Computed values

compound	space group	case	method	remark	formation energy [eV/atom]	experiment
GeBiGaSe4	I-4m2, no. 119	-	PET-MAD-S 1.6 (machine-learned potential)	-	-0.21	-
Hf3WO8	P-4m2, no. 115	-	SCAN	doubtful: it includes the strain energy of another functional's geometry	-3.26	-
Fe2PtPd3Ni2	Pmm2, no. 25	-	SevenNet-l3i5 (machine-learned potential)	-	-0.10	-
Zr2Rh	I4/mcm, no. 140	-	BLYP	-	-0.62	-
Zn6S5Se	P3m1, no. 156	-	DFT-LDA	-	-0.85	-
HfSiO4 (hafnium(IV) silicate)	Pmc2_1, no. 26	-	r²SCAN	doubtful: it includes the strain energy of another functional's geometry	-3.31	HfSiO4 (I41/amd): formation enthalpy = -2050 kJ/mol (powder, 298 K, drop solution calorimetry)
WC-type niobium(III) nitride	-	-	AM05	-	-1.47	NbN (phase not stated): formation enthalpy = -246.7 kJ/mol (298 K)
Pb2TiNbO6	Amm2	-	r²SCAN	doubtful: it includes the strain energy of another functional's geometry	-2.37	-
PbGeBr2I2	R-3m, no. 166	-	LAK	doubtful: it includes the strain energy of another functional's geometry	-0.79	-
HfZrO4 (hafnium zirconate)	I-4m2, no. 119	-	r²SCAN	-	-3.73	-
ErCoIn4	Pmma, no. 51	-	GGA-PBE	-	-0.17	-
WMoSe4	-	ultrathin sheet	r²SCAN	doubtful: it includes the strain energy of another functional's geometry	-0.56	-